Simulation summary

tetragonal KCaAs (space group P4/nmm)
functional: SevenNet-l3i5 (machine-learned potential)
remark: without LO-TO splitting
ω_max(Γ): 195 cm-1

orthorhombic PtCu2Al (space group Pmm2)
functional: r2SCAN
V/N: 13 Å^3/atom

hexagonal LaSF (space group P-6m2)
functional: vdW-DF2
theoretical E_gap: 1.8 eV
lab value: LaSF (P4/nmm): optical gap = 2.8 eV (at an unstated temperature)

D019 Fe3Sn (space group P63/mmc), +1% uniaxial strain along [1-100]
functional: WC
density of states within about 0.2 eV of the Fermi energy: 0.653 states/eV per atom
spin polarisation near the Fermi level: -2.67 %
largest atomic spin magnetic moment: 2.373 Bohr magnetons
lab value: unstrained Fe3Sn (D0_19, P63/mmc): ordered moment = 2.27 μB (for Fe, 77 K)

tetragonal LaCoNiB2 (space group I-4m2)
functional: r2SCAN
phonon-limited in-plane resistivity ρab at 300 K: 20.95 μΩ·cm
ρph(300 K) along c: 11.51 μΩ·cm
electron-phonon coupling strength λ: 0.247
electronic MFP λe (T = 300 K): 9.612 nm

orthorhombic InBiO4 (space group Cmmm), (001) plane strained biaxially by -0.75%
functional: r2SCAN
maximum first-shell bond length around oxygen: 2.164 angstrom
(001) out-of-plane strain: 0.585 %

monoclinic Ag2CuZn (space group C2/m)
functional: PET-OMat-S (machine-learned potential)
polycrystalline shear modulus in the Voigt-Reuss-Hill approximation: 27.20 GPa
isotropic Young's modulus in the Voigt–Reuss–Hill (VRH) scheme: 74.81 GPa
Poisson's ratio (Voigt–Reuss–Hill average): 0.375
longitudinal wave velocity of the polycrystalline aggregate: 3.858 km/s
transverse elastic wave velocity in the polycrystal: 1.724 km/s
θD^el: 231.6 K

tetragonal WRuCu2 (space group I-4m2)
functional: LDA
remark: doubtful: it includes the strain energy of another functional's geometry
E_form: 0.2 eV atom⁻¹